α-BiFeO3 (-2% uniaxial deformation along [0001]) was studied in MACE-MPA-0 (machine-learned potential), where its cell volume per atom equals 12.9 Å^3/atom. Measurements on unstrained BiFeO3 (R3c) find a volume of 12.40 Å³/atom (10 K, diffraction).
Within DFT-PBEsol, Pt2SnSi (platinum tin silicide) (Pmn21, orthorhombic) ((001)-plane biaxial strain: +1%) is found to have a cell volume per atom of 17.2 Å^3/atom.
Within DFT-PBE, LuTaO4 (P-4m2) (at 10 GPa) is found to have a cell volume per atom of 10.8 Å^3/atom. As measured, LuTaO4 (P2/c) at ambient pressure has a volume of 11.92 Å³/atom (diffraction).
Within PET-OMat-S (machine-learned potential), Na3Cr3GeO8 (P2/m) (+1% uniaxial strain along [010]) is found to have a cell volume per atom of 11.4 Å^3/atom.
SrBaNb2O6 (P4/mmm) was studied in MACE-MPA-0 (machine-learned potential), where its cell volume per atom equals 13.9 Å^3/atom.
Within DFT (r2SCAN), La2YAl3O9 (lanthanum yttrium aluminum oxide) (P-3m1, trigonal) (+0.8% uniaxial deformation along [11-20]) is found to have a cell volume per atom of 10.6 Å^3/atom.
Within DFT-PBEsol, MnPtFe6 (P4/mmm) (remark: doubtful) is found to have a cell volume per atom of 11.3 Å^3/atom.
La5AlO9 (R3) was studied in DFT-PBEsol, where its cell volume per atom equals 15.5 Å^3/atom.
W3Si (tungsten silicide) (P42/nbc, tetragonal) was studied in DFT (r2SCAN), where its cell volume per atom equals 14.9 Å^3/atom.
TaNbC2 (tantalum niobium carbide) (P-6m2, hexagonal) was studied in DFT-PBE, where its cell volume per atom equals 11.5 Å^3/atom.
Within revPBE, GaAl3 (C2/m) (+3% biaxial strain in the (001) plane) is found to have a cell volume per atom of 17.5 Å^3/atom.
Within PBE+D3(BJ), CaSe2 (calcium selenide) (I4/mmm, tetragonal) is found to have a cell volume per atom of 25.1 Å^3/atom.
GeSi5 (I-4m2, tetragonal) ((001)-plane biaxial strain: -2.25%) was studied in Tersoff (force field), where its cell volume per atom equals 20.0 Å^3/atom.
Sc3Ga2AlN6 (scandium gallium aluminum nitride) (Cm, monoclinic) was studied in SevenNet-l3i5 (machine-learned potential), where its cell volume per atom equals 12.5 Å^3/atom.
Within DFT-PBEsol, GaAlNAs (P3m1, trigonal) ((0001)-plane biaxial strain: -2.4%) is found to have a cell volume per atom of 15.9 Å^3/atom.
HfZr2TiO8 (Cm) (-2.4% uniaxial strain along [100]) was studied in SevenNet-0 (machine-learned potential), where its cell volume per atom equals 13.9 Å^3/atom.
LiCd5O3F5 (R3m, rhombohedral) ((0001)-plane biaxial strain: +1%) was studied in DFT-PBEsol, where its cell volume per atom equals 15.0 Å^3/atom.
Ruddlesden-Popper Sr2SnO4 (I4/mmm) was studied in PET-OMat-S (machine-learned potential), where its cell volume per atom equals 15.4 Å^3/atom.
hexagonal ZnSe ((0001)-plane biaxial strain: -1.5%) was studied in DFT-PBE, where its cell volume per atom equals 23.1 Å^3/atom. In the lab, unstrained ZnSe (P63mc) shows a volume of 22.39 Å³/atom (diffraction).
Ta2Nb3N5 (tantalum niobium nitride) (C2/m, monoclinic) (at 12 GPa) was studied in DFT-PBEsol, where its cell volume per atom equals 10.2 Å^3/atom.
Hg2SeTe (P3m1, trigonal) was studied in RPBE, where its cell volume per atom equals 35.5 Å^3/atom.
Within PET-OMat-S+D3(BJ) (machine-learned potential), Al3B3N4P2 (Amm2, orthorhombic) is found to have a cell volume per atom of 13.2 Å^3/atom.
Pb3ZrTi2O9 (lead zirconium titanium oxide) (Cmm2, orthorhombic) (+2.4% uniaxial deformation along [010]) was studied in DFT-PBE, where its cell volume per atom equals 14.1 Å^3/atom.
Within WC, Hf3N4 (hafnium nitride) (Fd-3m, cubic) is found to have a cell volume per atom of 13.1 Å^3/atom. When Hf3N4 (I-43d) is measured, the volume is 10.75 Å³/atom (diffraction).